Simulation summary

Mg2Cd2Hg2TeS5 (C2), -3% uniaxial strain along [010]
functional: r2SCAN meta-GGA
remark: without LO-TO splitting
highest-frequency Γ mode without LO–TO splitting: 338 cm-1

gamma-GaSe (R3m), +0.8% uniaxial strain along [11-20]
functional: rVV10
remark: without LO-TO splitting
highest-frequency Γ mode without LO–TO splitting: 286 cm-1
measured: unstrained GaSe (γ, R3m): highest zone-centre phonon = 307.4 cm⁻¹ (single crystal, 298 K, A1 mode, Raman scattering)

Al3Ni2 (Cmmm)
functional: r2SCAN meta-GGA
remark: without LO-TO splitting
highest-frequency Γ mode without LO–TO splitting: 375 cm-1

Cu₄Hg₂SiGeS₈ (#6), -1% [100] uniaxial strain
functional: CHGNet 0.3.0 (machine-learned potential)
remark: without LO-TO splitting
highest-frequency Γ mode without LO–TO splitting: 364 cm-1

Ce2Rh (R-3m)
functional: r2SCAN meta-GGA
remark: without LO-TO splitting
highest-frequency Γ mode without LO–TO splitting: 137 cm-1

LiHg2BSe4 (I-4), +3% biaxial strain in the (001) plane, other dimensions held
functional: PBE0
remark: without LO-TO splitting
highest-frequency Γ mode without LO–TO splitting: 548 cm-1

YSi₂TaO₈ (#82)
functional: r2SCAN meta-GGA
remark: without LO-TO splitting
highest-frequency Γ mode without LO–TO splitting: 881 cm-1

rock-salt ZrC, +3% (110) biaxial strain
functional: PET-OMAD-S (machine-learned potential)
remark: without LO-TO splitting
highest-frequency Γ mode without LO–TO splitting: 412 cm-1
measured: unstrained ZrC (Fm-3m): zone-centre TO phonon = 13 THz (zone-centre optical mode, TO and LO not distinguished)

AuCu3-type YTl₃ (#221)
functional: PET-OMAD-S (machine-learned potential)
remark: without LO-TO splitting
highest-frequency Γ mode without LO–TO splitting: 124 cm-1

CaZnP (#12), +2% [010] uniaxial strain
functional: r2SCAN meta-GGA
remark: without LO-TO splitting
highest-frequency Γ mode without LO–TO splitting: 286 cm-1

LaPt₂In₂B (#123)
functional: HSE06 hybrid DFT
remark: without LO-TO splitting
highest-frequency Γ mode without LO–TO splitting: 386 cm-1

corundum V₂O₃ (#167), -3% (101̄0) biaxial strain
functional: DFT (PBEsol)
remark: without LO-TO splitting
highest-frequency Γ mode without LO–TO splitting: 667 cm-1

Ta₃NbV₂N₆ (#174)
functional: DFT (PBEsol)
remark: without LO-TO splitting
highest-frequency Γ mode without LO–TO splitting: 696 cm-1

ordered Sn₀.₈Ge₀.₂Te (#79)
functional: r2SCAN meta-GGA
remark: doubtful: the cells may differ in a second way, such as a distortion that only some of them made, so their differences needn't come from the stated change; without LO-TO splitting
highest-frequency Γ mode without LO–TO splitting: 144 cm-1

Ti₂Ir (#139)
functional: r2SCAN meta-GGA
remark: without LO-TO splitting
highest-frequency Γ mode without LO–TO splitting: 367 cm-1

Hg₃Zn₄S₇ (#119)
functional: r2SCAN meta-GGA
remark: without LO-TO splitting
highest-frequency Γ mode without LO–TO splitting: 314 cm-1

SrIrCuZn (#160), -0.5% [11̄00] uniaxial strain
functional: DFT (PBEsol)
remark: without LO-TO splitting
highest-frequency Γ mode without LO–TO splitting: 249 cm-1

MgLaSn (#139)
functional: SevenNet-l3i5 (machine-learned potential)
remark: without LO-TO splitting
highest-frequency Γ mode without LO–TO splitting: 194 cm-1

PdTe2 (P-3m1), -2% uniaxial strain along [11-20]
functional: DFT (PBEsol)
remark: without LO-TO splitting
highest-frequency Γ mode without LO–TO splitting: 187 cm-1

AgIn₃P₂Se₂ (#115)
functional: r2SCAN meta-GGA
remark: without LO-TO splitting
highest-frequency Γ mode without LO–TO splitting: 325 cm-1

Cr₃Cu₂ (#139), 4 GPa
functional: DFT (PBEsol)
remark: doubtful; without LO-TO splitting
highest-frequency Γ mode without LO–TO splitting: 307 cm-1

chalcopyrite CdSnAs₂ (#122)
functional: PET-OMat-S (machine-learned potential)
remark: without LO-TO splitting
highest-frequency Γ mode without LO–TO splitting: 211 cm-1

SrMg₂N₂ (#164)
functional: r2SCAN meta-GGA
remark: without LO-TO splitting
highest-frequency Γ mode without LO–TO splitting: 511 cm-1

rhombohedral Bi₂Te₃
functional: rVV10
remark: without LO-TO splitting
highest-frequency Γ mode without LO–TO splitting: 133 cm-1
measured: highest zone-centre phonon = 138.7 cm⁻¹ (rhombohedral tetradymite-type, single crystal, 15 K, polarized Raman)

YLuPBiO₈ (#119)
functional: SevenNet-0+D3(BJ) (machine-learned potential)
remark: without LO-TO splitting
highest-frequency Γ mode without LO–TO splitting: 949 cm-1

Tl₃VO₄ (#44), +1.5% [100] uniaxial strain, lateral dimensions fixed
functional: DFT (PBEsol)
remark: without LO-TO splitting
highest-frequency Γ mode without LO–TO splitting: 817 cm-1

RbLiCdF₆ (#149)
functional: PET-MAD-S 1.6 (machine-learned potential)
remark: without LO-TO splitting
highest-frequency Γ mode without LO–TO splitting: 463 cm-1

WC-type ZrS (#187), -1% (101̄0) biaxial strain
functional: r2SCAN meta-GGA
remark: without LO-TO splitting
highest-frequency Γ mode without LO–TO splitting: 331 cm-1

monoclinic SiAs (#12)
functional: rVV10
remark: without LO-TO splitting
highest-frequency Γ mode without LO–TO splitting: 490 cm-1

LiAgTe (Cmme)
functional: PET-OMat-S+D3(BJ) (machine-learned potential)
remark: doubtful: it relaxed to a cell whose proportions differ from the given one's by over 8%; without LO-TO splitting
highest-frequency Γ mode without LO–TO splitting: 359 cm-1

SrGeBr₆ (#225)
functional: BEEF-vdW
remark: without LO-TO splitting
highest-frequency Γ mode without LO–TO splitting: 182 cm-1

AsNO (#9), using the PNO cell parameters
functional: HSE06 hybrid DFT
remark: without LO-TO splitting
highest-frequency Γ mode without LO–TO splitting: 1047 cm-1